* monoclinic PdSnSe4 (P2_1/c): rev-vdW-DF2 (remark: doubtful: it relaxed to a cell whose proportions differ from the given one's by over 8%) bulk elastic modulus 58 GPa
* rhombohedral CdMg3S3Te (R3m): PET-OMat-S (machine-learned potential) bulk elastic modulus 47 GPa
* ZnPd3 (P63/mmc), on the lattice of MnPd3: PBEsol bulk elastic modulus 172 GPa
* tetragonal Zr4AuIn3 (P4/mmm): PBEsol bulk elastic modulus 111 GPa
* cubic Ti4CuTe8 (F-43m): PET-OMat-S (machine-learned potential) bulk elastic modulus 39 GPa
* trigonal Pd2AuNiSn4 (P-3m1): PBEsol bulk elastic modulus 116 GPa
* orthorhombic CuInSbS4 (Imma): PBEsol bulk elastic modulus 78 GPa
* tetragonal BaMgPb (P4/nmm): PBEsol bulk elastic modulus 31 GPa
* Ir4SiGe (Pmn21), on the lattice of Co4SiGe: r2SCAN bulk elastic modulus 826 GPa
* orthorhombic Ti4WCo (Cmmm): r2SCAN bulk elastic modulus 150 GPa
* rhombohedral ScRh4Al3 (R-3m): MACE-MPA-0 (machine-learned potential) bulk elastic modulus 186 GPa
* orthorhombic Co7Ni5 (Pmm2): EAM (force field) bulk elastic modulus 178 GPa
* tetragonal Sn2CdS3 (I4/mmm): LDA bulk elastic modulus 63 GPa
* tetragonal Pd8In (I4/mmm): PET-OMat-S (machine-learned potential) bulk elastic modulus 146 GPa
* orthorhombic ordered TiTa1.5Nb1.5 (Immm): SevenNet-0 (machine-learned potential) bulk elastic modulus 160 GPa
* trigonal Ca6SO2Br6 (P-31m), on the lattice of Ca6SO2Cl6: SevenNet-l3i5+D3(BJ) (machine-learned potential) bulk elastic modulus 59 GPa
* monoclinic SnSi4O9 (C2): PBEsol bulk elastic modulus 125 GPa
* tetragonal Nb5Mo3 (P4/mmm): PET-MAD-S 1.6 (machine-learned potential) bulk elastic modulus 136 GPa
* YLiGa (C2/m): SevenNet-0 (machine-learned potential) (remark: doubtful: it relaxed to a cell whose proportions differ from the given one's by over 8%) bulk elastic modulus 51 GPa
* orthorhombic Sc6Ru3Pd2 (Immm): r2SCAN bulk elastic modulus 121 GPa
* MnGe (Pm-3m), on the lattice of MnSi: r2SCAN bulk elastic modulus 347 GPa; vs expt.: MnGe (cubic B20, P213): bulk modulus 106 GPa (powder, neutron diffraction under pressure)
* 4H-germanium: GFN1-xTB (tight binding) bulk elastic modulus 70 GPa; vs expt.: Ge (phase not stated): bulk modulus 75.4 GPa (273 K, cubic, from single-crystal elastic constants)
* tetragonal Sc5Ag4Li (P4/mmm): MACE-MPA-0 (machine-learned potential) bulk elastic modulus 58 GPa
* triclinic ordered NiBr0.5Cl1.5 (P-1), P-1 order with 50% unlike pairs: rVV10 (remark: doubtful: it relaxed to a cell whose proportions differ from the given one's by over 8%) bulk elastic modulus 26 GPa